C6H6KLiO7 (P-1): theory against experiment

Volume: calculated: r2SCAN+rVV10 9.4 Å³/atom | lab: 9.89 Å³/atom (300 K, diffraction)